DFT results

At the DFT-HSE06 level, a 2D form of tungstenite (WS2) (space group P6_3/mmc) (2-layer) shows an electron affinity χ of 3.72 eV. Measurements on WS2 (R3m) find an electron affinity of 3.62 eV (film, 1 layer, inverse photoemission with UPS). At the PBE+D3(BJ) level, a (11-20)-oriented In3PAs2 surface (space group P3m1) (slab thickness = 8.5 Å) shows an electron affinity χ of 3.81 eV. At the DFT (LDA) level, a 2D form of HfSnS4 (space group C2/m) (2-layer) shows an electron affinity χ of 6.52 eV. According to DFT-PBE, a film with its surfaces parallel to the (110) planes of MgZnO2 (~8 Å thick ({100} of the parent cubic lattice)) has an electron affinity χ of 3.18 eV. At the DFT-PBE level, the (11-20) surface of CdZnS2 (space group R3m) (7.9 Å film) shows an electron affinity χ of 4.01 eV. At the DFT-HSE06 level, a (11-20)-oriented Al2AsSb surface (space group R3m) (slab thickness = 8.5 Å) shows an electron affinity χ of 3.94 eV. According to BLYP, a (001)-oriented Sc2GaN3 surface (space group I4/mmm) (slab thickness = 19.7 Å) has an electron affinity χ of 2.94 eV. According to DFT-PBE, the (100) surface of In2AlP2Sb (space group Imm2) (10.5 Å film) has an electron affinity χ of 4.19 eV.